Simulation summary

We ran SevenNet-0 (machine-learned potential) on rhombohedral GaInAsSb (R3m) (remark: without LO-TO splitting) and found that its ω<sub>max</sub>(Γ) is 194 cm⁻¹. We ran MACE-MPA-0+D3(BJ) (machine-learned potential) on monoclinic Se<sub>5</sub>S (C2) (remark: doubtful: it relaxed to a cell whose proportions differ from the given one's by over 8%) and found that its formation enthalpy is 0.0 eV/atom. When rhombohedral Mg<sub>2</sub>PI (R3m) is calculated with SevenNet-l3i5+D3(BJ) (machine-learned potential), the frequency of the lowest Γ-point optical mode (negative values denote imaginary frequencies) is 24.22 cm⁻¹. We ran HSE06@PBE on trigonal MgPb<sub>2</sub>Zn<sub>5</sub>Te<sub>8</sub> (P3m1) (on the lattice of MgCd2Zn5Te8) and found that its theoretical E<sub>g</sub> (direct) is 1.123 eV. We ran r²SCAN on hexagonal VWSe<sub>4</sub> (P-6m2) and found that its maximum atom-resolved spin moment is 1.061 Bohr magnetons. We ran PBEsol on TiO<sub>2</sub>-II (+0.8% uniaxial strain along [001]) and found that its theoretical E<sub>g</sub> (direct) is 2.627 eV. Experimentally, unstrained TiO2 (anatase, I41/amd) has a smallest direct gap of 3.98 eV (experiment quoted from earlier work). When rhombohedral BiFe<sub>2</sub>AlO<sub>6</sub> (R3) (-2.4% biaxial strain in the (0001) plane) is calculated with PBE, the directionally averaged hole effective mass (harmonic mean) is 1.849 mₑ, the maximum atom-resolved spin moment is 3.475 Bohr magnetons, the strain energy is 12.76 meV/atom and the mean in-plane stress σ<sub>∥</sub> (positive = tensile) is -7.266 GPa. When a nanosheet of BiSbSe<sub>3</sub> is calculated with HSE06 (remark: doubtful), the IP is 6.0 eV. We ran r²SCAN on cubic Ni<sub>2</sub>CuSn (F-43m) (at 3 GPa) and found that its unit-cell parameter a is 5.898 Å, its density is 9.698 g/cm³, its average nearest-neighbor distance is 2.554 Å, its shortest Ni–X distance (X in the first shell) is 2.554 Å, its longest center-to-vertex distance in the Ni coordination polyhedron is 2.554 Å and its ΔV/V<sub>0</sub> is -1.728 %. When tetragonal HfZrC<sub>2</sub> (P4/mmm) (-4.5% uniaxial strain along [100]) is calculated with PET-OMAD-S (machine-learned potential), the strain energy is 30.45 meV/atom and the uniaxial normal stress (compression negative) is -18.53 GPa. We ran rev-vdW-DF2 on monoclinic CdSn<sub>2</sub>Se<sub>2</sub>Te (C2/c) (C2 order with 56% unlike pairs) and found that its formation enthalpy is -0.4 eV/atom. When wurtzite CuCl (-2% uniaxial strain along [1-100]) is calculated with PBE+D3(BJ) (remark: without LO-TO splitting), the ω<sub>max</sub>(Γ) is 271 cm⁻¹. In experiments on unstrained CuCl (F-43m), the highest zone-centre phonon is 173 cm⁻¹ (single crystal, 80 K, Raman).